First-principles data

| formula | symmetry | functional | remark | calculated band gap [eV] | experimental value |
|---|---|---|---|---|---|
| LiCu2AsS4 | I-42m | DFT-HSE06 | - | 1.9 | - |
| ScNdGe | I4/mmm, No. 139 | r2SCAN+rVV10 | 4f levels left out | 0.0 | - |
| olivine-type magnesium thioaluminate | - | an optimally tuned hybrid | - | 4.8 | optical gap = 4.33 eV (at 13 K, by optical absorption, on a single crystal) |
| magnesium indium sulfide | P4_122, No. 91 | HSEsol | - | 2.1 | - |
| D03 CoFe3 | - | DFT-r2SCAN | - | 0.0 | - |
| Lu2Ba3O5Te | P4/mmm, No. 123 | DFT-HSE06 | - | 3.0 | - |
| aluminium vanadate | Cmcm, No. 63 | DFT-HSE06 | - | 4.8 | - |
| CaSb2Te4 | R-3m, No. 166 | DFT-HSE06 | - | 1.1 | - |
| wurtzite BeTe | P63mc | DFT-HSE06 | - | 2.9 | BeTe (zincblende, F-43m): band gap = 2.7 eV |
| BaSbF5 | Pbcm | an optimally tuned hybrid with spin-orbit coupling | - | 8.3 | - |
| Hg3SeS2 | Cc, No. 9 | DFT-HSE06 | - | 0.1 | - |
| In3ScS6 | I4_1/amd, No. 141 | DFT-HSE06 | - | 1.8 | - |
| GaAlN2 | Pmc21 | DFT-HSE06 | - | 4.4 | - |
| AgErO2 | R-3m, No. 166 | DFT-HSE06 | 4f levels left out | 3.7 | - |
| Sr3Nb2O8 | R-3m | r2SCANh | - | 5.8 | - |
| ZnLi2Se2 | P3m1, No. 156 | G0W0 with spin-orbit coupling | - | 3.0 | - |